Simulation summary

Compound & Space group & Case & measured & Theory & Remark & Formation energy [eV/atom] \\
\hline
Co$_{2}$Hf$_{3}$Si$_{4}$ & C2/m, no. 12 & - & - & PET-OMat-S (machine-learned potential) & - & -0.76 \\
TaCoSi & F-43m, no. 216 & - & - & r2SCAN & - & -0.62 \\
Ti$_{2}$HfC & P6$_{3}$/mmc, no. 194 & - & - & r2SCAN & - & -0.54 \\
WCo2Zn & P4/mmm & - & - & LDA & - & -0.10 \\
ordered Ni$_{5}$Se$_{0.5}$S$_{3.5}$ & P1, no. 1 & - & - & r2SCAN & - & -0.33 \\
TiNi$_{5}$Cu$_{10}$ & Cmmm, no. 65 & - & - & TM & doubtful: it includes the strain energy of another functional's geometry & 0.00 \\
NbW$_{2}$S$_{8}$ & P-3m1, no. 164 & - & - & rev-vdW-DF2 & - & -0.42 \\
Hg$_{2}$Zn$_{3}$STe$_{4}$ & R3m, no. 160 & - & - & r2SCAN & - & -0.41 \\
Ag$_{3}$In$_{4}$ & C2/m, no. 12 & - & - & PBEsol & - & 0.00 \\
TaCr$_{8}$ & I4/mmm, no. 139 & - & - & LDA & doubtful: it includes the strain energy of another functional's geometry & 0.06 \\
NbVPd$_{6}$ & P-6m2, no. 187 & - & - & r2SCAN & - & -0.36 \\
Cu2GeS3 & Cm & Cm order & Cu2GeS3 (Cc): formation enthalpy -213.7 kJ/mol (298 K, EMF with Cu4RbCl3I2 solid electrolyte) & r2SCAN & - & -0.33 \\
SnZnSe2 & P3m1 & - & - & PBEsol+D3(BJ) & - & -0.34 \\
NbHf$_{2}$Te$_{3}$SSe$_{2}$ & Cm, no. 8 & - & - & optPBE-vdW & - & -0.97 \\
Pt$_{5}$Co$_{2}$SiGe$_{3}$ & P3m1, no. 156 & - & - & r2SCAN & doubtful: it includes the strain energy of another functional's geometry & -0.18 \\
Nb$_{2}$Co$_{3}$Ge & P6$_{3}$/mmc, no. 194 & - & - & SevenNet-0 (machine-learned potential) & - & -0.33 \\